Calculated properties

* CrGa4 (Im-3m, no. 229): PBEsol+DMFT at 600 K with a fixed double counting relative DMFT spectral weight of the magnetic ions at the poorer gap edge (taken as 0 for no gap or a gap set by a wide band) 0.00 %
* Rb2S5 (P212121, no. 19): r²SCAN volume 29.3 A^3/atom; vs experiment: volume = 28.90 Å³/atom (diffraction)
* MnFe4Ga(021) (P-1, no. 2): r²SCAN work function 4.58 eV
* cubic SiP2: r²SCAN formation energy from the elements -0.14 eV atom⁻¹
* Sn5S6 (C2/m, no. 12): r²SCAN formation energy from the elements -0.42 eV atom⁻¹
* Ba4MgSi2N6 (Fddd): HSE06 calculated minimum vertical gap between the valence and conduction bands 2.71 eV
* BaPtF6 (R-3): r²SCAN formation energy from the elements -2.68 eV atom⁻¹
* MgCdSi2P4 (I-4, no. 82): r²SCAN volume 21.0 A^3/atom
* CaLaPt8B2 (P6/mmm, no. 191): r²SCAN volume 16.4 A^3/atom
* Ba3Al2N4 (Pnna, no. 52): r²SCAN formation energy from the elements -1.12 eV atom⁻¹
* AgAlTe2 (I-42d), (101) surface: r2SCAN+rVV10 surface energy γ 0.45 J m⁻²
* 2H-CuCrO2: spin-polarised G0W0 from r2SCAN G0W0 quasiparticle energy of the lowest unoccupied d level measured from E_C (r2SCAN start) 0.00 eV
* anti-La2O3-type Mg3Sb2(10-11): r²SCAN surface energy γ 0.41 J m⁻²
* Li2BaTe2(0001) (P-3m1, no. 164): r²SCAN surface energy γ 0.27 J m⁻²
* PoO2 (Fm-3m, no. 225): r²SCAN relative energy of the rutile phase 26 meV per atom
* Mg2MnGa3 (Cmcm): r²SCAN bulk modulus B 63 GPa